Simulation summary

AgAuCu$_{2}$ [Pmm2], -0.5% biaxial strain in the (001) plane | GGA-PBEsol | computed band gap: 0.00 eV
AlInP$_{2}$ [P3m1], on the lattice of InGaP2 | optB88-vdW | hole mass (harmonic mean over directions): 0.277 m_e
Ge$_{4}$SSe$_{3}$ [Pm], at 2 GPa | rev-vdW-DF2 (remark: doubtful) | hole mass (harmonic mean over directions): 0.390 m_e
Zr3TiO8 [Amm2], -0.5% uniaxial strain along [100] | GGA-PBE (remark: doubtful) | hole mass (harmonic mean over directions): 1.803 m_e
CaMgCl4 [C2/m], +1% uniaxial strain along [010] | PBE+D3(BJ) | volume: 25.0 Å³ per atom
Ag3Cu2NiIn2 [Amm2] | PET-OMat-S (machine-learned potential) (remark: without LO-TO splitting) | top optical phonon: 189 cm⁻¹
Sc3AlN4 [C2/m], +4.5% shear strain between [100] and [010] | GGA-PBE (remark: without LO-TO splitting) | top optical phonon: 663 cm⁻¹
MoTe$_{4}$W [P$\bar{6}$m2] | LDA (remark: doubtful) | hole mass (harmonic mean over directions): 1.195 m_e
O$_{9}$Pb$_{3}$Ti$_{2}$Zr [Pm], -0.8% biaxial strain in the (010) plane | PBE+U (remark: doubtful) | hole mass (harmonic mean over directions): 0.577 m_e
CdSeSnTe [Pm] | rVV10 | density: 6.147 g/cm³ | mean distance to the nearest neighbour: 2.903 Å | lattice constant a: 4.460 Å | lattice constant b: 4.401 Å | lattice constant c: 12.05 Å | β of the conventional cell: 90.11 °
wurtzite cadmium oxide | GGA-PBEsol | volume: 16.3 Å³ per atom [measured: CdO (Fm-3m): volume 12.95 Å³/atom (diffraction)]
boron phosphide [Fm$\bar{3}$m] | GGA-PBEsol | density: 3.510 g/cm³ | mean distance to the nearest neighbour: 2.146 Å | lattice constant a: 4.292 Å | shortest distance from B to another atom: 2.146 Å [measured: BP (cubic, F-43m): density 2.97 g/cm³ (theoretical density)]
As$_{2}$Cd$_{2}$Sr [P$\bar{3}$m1], +3% uniaxial strain along [1-100], other dimensions held | optB88-vdW (remark: doubtful: the differences between the cells may be largely numerical noise or rounding; without LO-TO splitting) | top optical phonon: 159 cm⁻¹
WBiBr [P-6m2] | GGA-PBE (remark: doubtful: it includes the strain energy of another functional's geometry) | energy of formation: 0.53 eV per atom
CdMgO$_{4}$Zn$_{2}$ [P3m1], -1% biaxial strain in the (0001) plane | GGA-PBE | lattice constant a: 3.320 Å | lattice constant c: 11.11 Å | density: 5.192 g/cm³ | mean distance to the nearest neighbour: 2.010 Å | shortest distance from Mg to its first shell of neighbours: 1.987 Å | longest distance from Mg to its first shell of neighbours: 2.006 Å
GeInScTe$_{4}$ [Cmme] | PW91 (remark: doubtful: it includes the strain energy of another functional's geometry) | energy of formation: -0.47 eV per atom